{"formula": "tetragonal spinel CoMn2O4", "xc": "DFT-HSE06", "calculated direct gap Eg^dir [eV]": 2.72}
{"formula": "K3Na2SnBi3", "sg": "Ibca, orthorhombic", "xc": "DFT-HSE06", "calculated direct gap Eg^dir [eV]": 0.46, "calculated electronic band gap Eg with SOC included [eV]": 0.00}
{"formula": "SrPuRuO6", "sg": "P-31c, trigonal", "xc": "DFT-HSE06", "calculated direct gap Eg^dir [eV]": 2.42}
{"formula": "K2Dy2NpSe6", "sg": "C2/m, monoclinic", "xc": "DFT-HSE06", "remark": "4f levels left out", "calculated direct gap Eg^dir [eV]": 2.56}
{"formula": "CdSbAsO6", "sg": "P-31c, trigonal", "xc": "DFT-r2SCAN", "calculated direct gap Eg^dir [eV]": 2.79, "calculated electronic band gap Eg with SOC included [eV]": 2.65}
{"formula": "LiUIBr4", "sg": "C2/m, monoclinic", "xc": "DFT-HSE06", "calculated direct gap Eg^dir [eV]": 2.76}
{"formula": "Ca3Cu2Zn2As4", "sg": "P-3m1", "xc": "DFT-HSE06", "calculated direct gap Eg^dir [eV]": 0.67, "calculated electronic band gap Eg with SOC included [eV]": 0.61, "calculated minimum direct band gap with spin-orbit coupling [eV]": 0.61}
{"formula": "C13H19BO3", "sg": "P-1, triclinic", "xc": "DFT-HSE06", "calculated direct gap Eg^dir [eV]": 5.05, "calculated electronic band gap Eg with SOC included [eV]": 5.01}
{"formula": "NaBi2MnO6", "sg": "R3, rhombohedral", "xc": "DFT-HSE06", "calculated direct gap Eg^dir [eV]": 1.41, "calculated electronic band gap Eg with SOC included [eV]": 1.25}
{"formula": "Na3TmSi2O7", "sg": "P6_3, hexagonal", "xc": "DFT-HSE06", "remark": "4f levels left out", "calculated direct gap Eg^dir [eV]": 5.79}
{"formula": "Li12Mo5O17", "sg": "P-1, triclinic", "xc": "r2SCAN+U", "calculated direct gap Eg^dir [eV]": 1.24}
{"formula": "FrWCl6", "sg": "C2/c, monoclinic", "xc": "DFT-HSE06", "calculated direct gap Eg^dir [eV]": 1.33}
{"formula": "rock-salt YbS", "sg": "Fm-3m", "lab value": "band gap 1.3 eV", "xc": "DFT-HSE06", "calculated direct gap Eg^dir [eV]": 0.88, "calculated electronic band gap Eg with SOC included [eV]": 0.09, "calculated minimum direct band gap with spin-orbit coupling [eV]": 0.28}
{"formula": "Na6PbBr8", "sg": "Fm-3m, cubic", "xc": "DFT-HSE06", "calculated direct gap Eg^dir [eV]": 4.73, "calculated electronic band gap Eg with SOC included [eV]": 3.82, "calculated minimum direct band gap with spin-orbit coupling [eV]": 4.16}
{"formula": "Ba2HfZrN4", "sg": "P4mm, tetragonal", "xc": "DFT-HSE06", "calculated direct gap Eg^dir [eV]": 2.18, "calculated electronic band gap Eg with SOC included [eV]": 2.10, "calculated minimum direct band gap with spin-orbit coupling [eV]": 2.10}
{"formula": "SnNbF6", "sg": "C2/m", "xc": "DFT-HSE06", "calculated direct gap Eg^dir [eV]": 2.24}